DFT results

With DFT-PBE, we obtain for trigonal InPb3Al8 in P-3m1 a volumetric mass density of 5.898 g/cm³, a mean nearest-neighbour (NN) spacing of 2.943 Å, a lattice parameter along the a axis of 6.471 Å, a lattice parameter c of 7.393 Å, an average distance from In to its 12 nearest neighbors of 3.210 Å and an average distance from Pb to its 12 nearest neighbors of 3.250 Å.
With PBE+D3, we obtain for a free-standing 2D crystal of rhombohedral antimony trisulfide in R-3m (1 layer) a VBM depth below vacuum of 5.93 eV.
With DFT-PBEsol, we obtain for Sb substituting for Si in SiO2 in Fddd (1 in 12) a computed largest gap near EF of 3.608 eV and a computed HOMO-LUMO gap of 0.681 eV. Measurements on undoped SiO2 (quartz, P3121) find a band gap of 9.0 eV (approximate).
Calculations on a neutral Ca-on-Sr antisite (site 2 of 2) in orthorhombic ordered Sr0.8Ca0.2Cl2 in Immm (30-atom cell, from the pure elements) with PET-OMat-S+D3(BJ) (machine-learned potential) yield a formation energy of 0.48 eV.
With DFT-HSE06, we obtain for the (010) surface of NaHS in P21/m (9.0 Å film) a computed min. direct gap of 4.236 eV.
Calculations on a slab model of the (100) surface of zirconia (about 10 Å thick, with S for the outermost O) with DFT-r2SCAN yield an EA of 5.19 eV.
Calculations on the neutral N vacancy (2-fold site) in monoclinic Na2LiN3O6 in Cm (24-atom cell) with DFT-PBEsol yield a total spin magnetic moment of the cell of 1 μB and a maximum local spin moment of 0.415 μB.
With PET-MAD-S 1.6 (machine-learned potential), we obtain for monoclinic Cd3MgZn4S5Se3 in Cm a V/N of 23.2 Å^3/atom.
Calculations on the (100) orthorhombic RuC2 surface in Pmmn (5.1 Å film) with DFT-PBEsol (remark: doubtful: the cells may differ in a second way, such as a distortion that only some of them made, so their differences needn't come from the stated change) yield a surface formation energy of 3.34 J m⁻².
Calculations on the neutral Si vacancy in willemite-II silicon nitride (28-atom cell) with DFT-r2SCAN yield a total spin magnetic moment of the cell of 4 μB and a maximum local spin moment of 0.519 μB.
Calculations on a C-for-N substitution (next to 3 Al and 3 Y) in rhombohedral Y2ScAlN4 in R-3m (1 in 16) with DFT-PBE yield a lattice parameter along the a axis of 3.302 Å, a lattice parameter c of 31.67 Å, a ⟨dNN⟩ (dopant site, 6-fold coordination) of 2.336 Å and a relative change in volume per atom of 0.865 %.
With DFT-PBE, we obtain for the neutral O vacancy (next to 2 Sc and 1 Ta) in orthorhombic scandium tantalate in Cmmm (24-atom cell) a computed largest gap near EF of 2.600 eV and a computed HOMO-LUMO gap of 0.000 eV.
Calculations on the (110) zincblende zinc selenide surface (10.1 Å film) with DFT-PBE yield an EA of 3.97 eV. Experimentally, it has an electron affinity of 4.12 eV ((110) face, photoemission ionisation energy minus band gap).
With DFT-PBE, we obtain for a P-for-Se substitution in a sheet of WSeTe (1 in 12) (remark: doubtful) an EA of 4.86 eV.
With DFT-PBE, we obtain for a slab model of the (111) surface of ordered Mg0.75Cd0.25 (about 13 Å thick, with Sn for the outermost Cd) (remark: doubtful) a density of states N(E) averaged over approximately EF ± 0.2 eV of 0.351 states/eV per atom.
With DFT-PBEsol, we obtain for the neutral In vacancy (site 2 of 6) in triclinic In6P5Sb in P1 (36-atom cell) a mean outward relaxation of the nearest neighbours around the defect of -0.455 Å and a greatest distance moved by any host atom of 0.696 Å.
Calculations on the (10-10) trigonal AgAl surface in P-3m1 (5.1 Å film) with WC (remark: doubtful: it includes the strain energy of another functional's geometry) yield a surface formation energy of 0.94 J m⁻².
Calculations on orthorhombic perovskite cadmium metastannate with SevenNet-0 (machine-learned potential) yield a V/N of 12.7 Å^3/atom.
Calculations on a Lu-for-Hf substitution (6-fold site) in trigonal Hf2S2SeTe in P3m1 (1 in 8) with MACE-MPA-0 (machine-learned potential) (remark: doubtful: it includes the strain energy of another functional's geometry) yield a substitution energy of -0.29 eV.
With HSEsol, we obtain for hexagonal zinc sulfide a computed band gap Eg of 3.18 eV. Experimentally, it has a band gap of 3.91 eV (2H, 2 K, gap at Gamma).
Calculations on the neutral O vacancy (next to 3 Al and 1 Cu) in trigonal Cu2GaAlO4 in P-3m1 (32-atom cell, from the pure elements) with MACE-MPA-0 (machine-learned potential) yield a formation energy of 5.89 eV.
Calculations on a free-standing 2D crystal of monoclinic BiSbSTe2 in C2/m (1 layer) with PBE+D3(BJ) yield a mean nearest-neighbour (NN) spacing of 2.949 Å, a vertical height h between the lowest and highest atoms of 7.011 Å, a lattice parameter along the a axis of 4.166 Å and a b of 7.235 Å.
With DFT-PBEsol, we obtain for a neutral C-on-N antisite in trigonal Ta6CN2 in P-31m (27-atom cell, from the pure elements) (remark: doubtful: it includes the strain energy of another functional's geometry) a formation energy of 1.52 eV.
With DFT-PBE, we obtain for a neutral O self-interstitial in tetragonal spinel lithium zinc niobate (28-atom cell) a computed largest gap near EF of 2.349 eV and a computed HOMO-LUMO gap of 2.349 eV.